wz-GaN, ε_biax = -3%, (0001) film, single ferroelectric domain | r2SCAN+rVV10 (remark: not checked against measurements) | piezoelectric constant d33,f of a clamped film (along its normal): 1.04 pm/V
NbCl₅(ads) on clean Ru(0001), coverage 0.99 × 10¹⁴ cm⁻², molecular state | vdW-DF2 (remark: the same calculation in r2SCAN+rVV10 missed its lab check) | adsorption energy (negative if bound): -2.56 eV
low-cristobalite SiO₂ (101) facet terminated by single silanols at 4.9/nm², surface O atom (bonded to Si, and to Sn of the adsorbate; level with the adsorbate-free surface's top heavy atom) beside reacted Sn(iPr)(NMe2)3 (turned into C9H27N3Sn (with H2 from the slab, on O)), coverage 0.61 × 10¹⁴ cm⁻² | PBEsol ΔSCF on r2SCAN+rVV10 geometries (remark: its lab check passed, but had no case like this; other products may be lower) | core-level O 1s binding energy (from the vacuum level of the adsorbate-free surface, calibrated to one measured line): 536.33 eV | core-level O 1s binding-energy shift (relative to the substrate's own line): -1.61 eV
monoclinic gallium oxide, H-H pair (Hᵢ–Hᵢ), energetically preferred configuration in each charge state | HSE06 (remark: the pair may not be bound; not checked against measurements) | relaxation volume (charge +2, Fermi level at the valence band top): 6.3 Å³ | relaxation volume (charge +2, Fermi level at the conduction band bottom): 21.1 Å³ | slope of the formation energy with tensile biaxial strain in the (001) plane (charge +2, Fermi level at the valence band top): -83 meV/% | slope of the formation energy with tensile strain under uniaxial stress along [100] (charge +2, Fermi level at the valence band top): -37 meV/%
fragmentation of a free ScF molecule into Sc⁺ + F⁻ by inelastic electron scattering | PBE0-D3(BJ)//ωB97X-D3(BJ) (remark: not checked against measurements) | thermochemical threshold energy at 0 K: 9.27 eV
amorphous InGaZnO₄ cooled from the melt at 3 K/ps, O atom (bonded to 1 Ga and 3 Zn at 1.89 to 2.06 Å), undefected host, quenched structure no. 1 | LAK on r2SCAN geometries (remark: such values missed their lab check; a learned potential made the glass; the sign means little, as η is near 1) | quadrupole coupling C_Q of ¹⁷O: -2.16 MHz
isolated system of one neutral gallium atom and one neutral xenon atom, lowest-lying state found, measured from the free-atom dissociation limit | scalar-relativistic PBE0 (remark: not checked against measurements) | interaction energy (2.2 Å apart): 2.638 eV | interaction energy (2.4 Å apart): 1.328 eV | interaction energy (2.6 Å apart): 0.640 eV | interaction energy (2.8 Å apart): 0.282 eV | interaction energy (3 Å apart): 0.103 eV | interaction energy (3.25 Å apart): 0.005 eV
bare rutile SnO2(110), ordered monolayer of the thiol C8H18S (R-SH → RS* + H*, R = octyl, H* on a surface anion) | BEEF-vdW on rev-vdW-DF2 geometries (remark: not checked against measurements; sensitive to the slab's thickness; a small difference, which magnifies errors) | reaction energy per added molecule (on going from 2.33 to 3.11 per nm², negative if favourable): -1.4 eV
substitutional C on the Ta site 0.6 Å below the N-terminated ε-TaN(10-11) surface, off-site relaxation of C | RPBE on rescaled rev-vdW-DF2 geometries (remark: the same calculation in rev-vdW-DF2 missed its lab check on pure metals) | substitution energy (C taken from gaseous CH4 minus 2 H2, Ta returned to solid Ta): 3.76 eV
isolated system of one neutral cobalt atom and one neutral iodine atom, energies in the center-of-mass system, collision at zero impact parameter, lowest state found | scalar-relativistic LDA (remark: not checked against measurements) | distance of closest approach (at 1 eV): 1.748 Å | distance of closest approach (at 3 eV): 1.682 Å | distance of closest approach (at 10 eV): 1.537 Å | distance of closest approach (at 30 eV): 1.342 Å | distance of closest approach (at 100 eV): 1.087 Å | distance of closest approach (at 300 eV): 0.862 Å
baddeleyite-type hafnium oxide, substitutional Au impurity at the Hf site (Au_Hf), energetically preferred configuration in each charge state | r²SCAN (remark: not checked against measurements) | relaxation volume (charge -1, Fermi level at the valence band top): 4.6 Å³ | relaxation volume (charge -1, Fermi level at the conduction band bottom): 3.7 Å³ | slope of the formation energy with tensile biaxial strain in the (001) plane (charge -1, Fermi level at the valence band top): -152 meV/% | slope of the formation energy with tensile strain under uniaxial stress along [100] (charge -1, Fermi level at the valence band top): -31 meV/%
Bi2Ir2O7 [Fd-3m] | r²SCAN | lattice constant a: 10.334 Å; vs experimental value: a = 10.311 Å (cubic pyrochlore, single crystal, 90 K, single-crystal X-ray diffraction)
AlH(CH₃)₂ + Si₂Cl₆ → AlH(SiCl₃)(CH₃) + SiCl₃CH₃ (silylation, gas phase) | transition-state theory with Eckart tunneling on PW6B95-D3(BJ)//ωB97X-D3(BJ) (remark: not checked against measurements) | log10 of the rate constant in cm³ molecule⁻¹ s⁻¹ (100 °C, high-pressure limit): -27.5 | log10 of the rate constant in cm³ molecule⁻¹ s⁻¹ (200 °C, high-pressure limit): -25.0 | log10 of the rate constant in cm³ molecule⁻¹ s⁻¹ (300 °C, high-pressure limit): -23.3 | log10 of the rate constant in cm³ molecule⁻¹ s⁻¹ (400 °C, high-pressure limit): -22.1
Mo [Im-3m], coherent twin boundary on (112), under 2% compressive biaxial strain in the plane | PBEsol on r2SCAN geometries (remark: not checked against measurements) | fault energy: 539 mJ/m²
subsurface hydrogen occupying an interstitial position in Si-terminated tetragonal WSi₂(112), 1.2 × 10¹⁴ H atoms/cm², most stable position in the 2.15–4.3 Å depth range | r2SCAN+rVV10 on rescaled rev-vdW-DF2 geometries (remark: the same calculation in rev-vdW-DF2 missed its lab check on pure metals) | absorption energy (H taken from gaseous ½ H2, negative if exothermic): 1.03 eV | energy relative to H on the surface: 1.78 eV
gas-phase EI fragmentation pathway CH₂ClI + e⁻ → CHClI + H⁺ + 2e⁻ | B2GP-PLYP-D3(BJ)//ωB97X-D3(BJ) (remark: this method's mean absolute error is over its lab check's limit) | thermochemical threshold energy at 0 K: 17.57 eV
freestanding Hf₀.₅Zr₀.₅O₂ membrane with (001) faces and 6 cation layers, derived from the tetragonal P42/nmc polymorph, indexed with a = 3.6 Å, b = 3.6 Å, c = 5.2 Å, alternating Hf/Zr layers, coverage of 1 NH₃ per 26 Å² surface cell on each side | r2SCAN+rVV10 (remark: not checked against measurements; the film left that phase as it relaxed, and what it became depends on the search) | mean bond length in cation layer 1 (counted from the surface, mean of both faces): 2.077 Å | mean bond length in cation layer 2 (counted from the surface, mean of both faces): 2.110 Å | mean bond length in cation layer 3 (counted from the surface, mean of both faces): 2.114 Å
W [Pm-3n], W migration by the vacancy mechanism, self-diffusion | r²SCAN (remark: not checked against measurements) | migration barrier (in all three dimensions): 2.97 eV
gas-phase reaction SiCl3(NMe2) → SiHCl3 + MeN=CH2 | ωB97M-V//PBE0-D3(BJ) (remark: not checked against measurements) | activation enthalpy at 298 K (one step): 318.7 kJ/mol | Gibbs energy of activation at 298 K and 1 bar (one step): 319 kJ/mol | Gibbs energy of activation at 500 K and 1 bar (one step): 321 kJ/mol | Gibbs energy of activation at 700 K and 1 bar (one step): 322 kJ/mol
am-In₂O₃, H atom (neighbours In at 1.90 Å (which has 5 O), In at 2.07 Å (5 O), In at 2.35 Å (5 O); nearest O at 2.79 and 2.80 Å) at an O vacancy holding two H (charge 0; as two H on metals; the missing O was bonded to 4 In; nearest metals In at 2.0 Å, In at 2.2 Å, In at 2.3 Å, In at 2.6 Å and In at 3.7 Å) | LAK on r2SCAN geometries (remark: such values missed their lab check, which had only other elements; a learned potential made the glass) | quadrupole coupling C_Q of ²H: 0.053 MHz | field-gradient asymmetry η: 0.25
H–Si(100)(2×1) with one Si–H bond per dimer atom, band of the symmetric C-H stretch of CH2 bonded to two C (mixed with the symmetric C-H stretch of CH2 bonded to C and Si; one mode per cell) at the reacting site after the step Si-H* + Si(nPr)Cl3 → Si-Si(nPr)Cl2* + HCl, computational cell 1.2 nm² in area | rev-vdW-DF2 (remark: the product may have lower forms) | mean length of the stretching bonds: 1.107 Å
elementary step CH₂C(CH₂)NCHC* + * → CH₂C(CH₂)N* + CHC* on Si-terminated NiSi₂(111) | rev-vdW-DF2 (remark: not checked against measurements) | reaction energy (each species adsorbed separately): 0.50 eV
SiH3(NMe2) adsorbed on hydroxylated anatase TiO2(001), with 4.7 terminal OH per nm², coverage 0.78 × 10¹⁴ cm⁻², molecular state | r2SCAN+rVV10 (remark: not checked against measurements; the real surface's reconstruction is left out) | adsorption energy (negative if bound): -1.05 eV
self-trapped holes (a peroxide at charge +2) in amorphous In-Ga oxide (In:Ga = 1:2), on atoms within a few Å of an O site at the top of the valence band, originally bonded to Ga at 1.87 Å, In at 2.02 Å, In at 2.05 Å | HSE06 (remark: a learned potential made the glass; not checked against measurements, and a related check on crystals missed; one site in one model) | transition level below conduction band (+2/0): 1.50 eV | transition level above valence band (+2/0): 1.26 eV
substitutional F on the O site in amorphous Ga-Zn-O (Ga:Zn = 1:5), n-type limit (EF at the CBM), ½F₂ and ½O₂ reservoirs, O site with pre-defect bonds to Zn of 1.96, 2.00, 2.02 and 2.03 Å | HISS (remark: a learned potential made the glass; not checked against measurements; one site in one model) | formation energy (charge +1): -0.11 eV
AsF₂⁻ formation by electron attachment to gas-phase AsF₂Br with loss of a neutral bromine atom | r2SCAN-D4//ωB97X-D3(BJ) (remark: not checked against measurements) | thermochemical threshold energy at 0 K: 1.93 eV
titanium disilicide [Cmcm], substitutional P impurity at the Si site (P_Si), 4c silicon site, first neighbor another silicon atom 2.38 Å away | RPBE (remark: not checked against measurements) | formation energy relative to that of P's most stable site (extreme Ti-rich limit, where a native defect costs no energy): 0.00 eV | formation energy relative to that of P's most stable site (extreme Si-rich limit, where a native defect costs no energy): 0.00 eV | formation energy relative to that of P's most stable site (chemical potentials midway between their two extremes): 0.00 eV
Si0.5Ge0.5(100)-(2×1), with one H on each dimer atom, then modified (added HCl: 3.3 per nm²), recoil ejection of GeH2 from the surface, kick along the outward normal to the group GeH2 as a whole, which has 2 Ge-Ge bonds to the surface and whose Ge lies 3.37 Å below the highest atom, 1.22 nm² cell at 0 K | r2SCAN+rVV10 on r2SCAN geometries (remark: not checked against measurements) | frozen-atom removal energy (to take neutral GeH2 far away with every atom frozen): 4.48 eV
indium triphosphide [R-3m], geometry optimized at the r²SCAN level | PBEsol | ballistic conductance per area (across the (0001) plane): 0.126 ×10¹⁵ S/m² | ballistic conductance per area (across the (10-10) plane): 0.128 ×10¹⁵ S/m² | ballistic conductance per area (across the (11-20) plane): 0.128 ×10¹⁵ S/m² | ballistic conductance per area (across the (10-11) plane): 0.122 ×10¹⁵ S/m²
alpha-Al2O3 [R-3c], As on Al's site, charge -3, spin 1/2, about C1 symmetry, nucleus: As with 2 O at 1.99 to 2.01 Å, part of the defect and with the most spin | PBEsol on HSE06 geometries (remark: this charge is never the stable one) | net spin on the atom (in its Voronoi cell): 0.488 electrons
the second intermediate in the aqueous cleavage of the Si-O bond of Si(OH)2F-OSi(OH)3 (a cluster model of SiO2) by HF2⁻, 3 further explicit waters, etchant at 1 mol/L, associative path; at this point: adduct | B3LYP-D4/C-PCM | Si-O distance (bond to the leaving group): 1.909 Å
gas-phase reaction In(iPr-amd)3 + H2O → In(OH)(iPr-amd)2 + HiPr-amd, iPr-amd: N,N'-diisopropylacetamidinato | PBE0-D3(BJ) | magnitude of the transition state's imaginary frequency: 200 cm-1 | O-H distance in the transition state (breaking bond): 1.108 Å | In-N distance in the transition state (breaking bond): 3.114 Å | N-H distance in the transition state (forming bond): 1.381 Å | In-O distance in the transition state (forming bond): 2.272 Å